First-principles data

## CuLaOSe [No. 129]
MACE-MPA-0+D3(BJ) (machine-learned potential) results
volume: 17.6 Å³ per atom
experimental value: volume 18.19 Å³/atom (diffraction)